Computed values

Crystal	Space group	System	Method	Result	experiment
orthorhombic LuTaO4	#36	-	RS-DDH	calculated direct gap Eg,dir 6.011 eV	-
tetragonal ordered Mg0.8Zn0.2O	#139	at 9 GPa	DFT (r2SCAN)	atomic volume 8.9 A^3/atom	-
4Hb-TaS2	P63/mmc	+1% biaxial strain in the (0001) plane	rVV10	atomic volume 20.1 A^3/atom	unstrained TaS2 (Fmm2): volume = 35.06 Å³/atom (diffraction)
cubic ScHfRuNi	#216	-	MACE-MPA-0 (machine-learned potential)	min. optical phonon freq. at Γ (imag. as negative) 131.7 1/cm	-